DFT (LDA) gives Al1 Ga1 O2 Ti4 in P-6m2, hexagonal (m/n superlattice, m = 1, n = 1) a density of states within about 0.4 eV of the Fermi level of 0.625 states/eV per atom.
r2SCAN+D4 gives CsAuSeS in Pmc21 (2 + 2 superlattice) (remark: doubtful: it includes the strain energy of another functional's geometry) a formation energy of -0.71 eV per atom.
HSE06+D3 gives a freestanding sheet of S2 Si1 (two monolayers stacked with a 180° twist, sulfur above deeper-lying sulfur) an ionization potential of 7.02 eV.
PET-OMat-S (machine-learned potential) gives body-centered cubic Au a volume of 18.0 Å³ per atom. When Au (Fm-3m) is measured, the volume is 16.88 Å³/atom (293 K, diffraction).
DFT (LDA) gives Co1 Ge1 Si1 V1 in Pmm2, orthorhombic (m/n superlattice, m = 1, n = 1) (remark: doubtful: it includes the strain energy of another functional's geometry) a formation energy of -0.38 eV per atom.
DFT (PBEsol) gives NbMo2Co3 in P-6m2 a formation energy of 0.19 eV per atom.
HSE12 predicts that a sheet of MgSnSi2O6 (two layers, parallel, Sn over Mg) (remark: doubtful) has an electron affinity of 0.62 eV.
DFT (PBEsol) predicts that Al1 Co2 Cu1 Ga1 Ti1 in Pmm2, orthorhombic (m/n superlattice, m = 1, n = 1) has a formation energy of -0.39 eV per atom.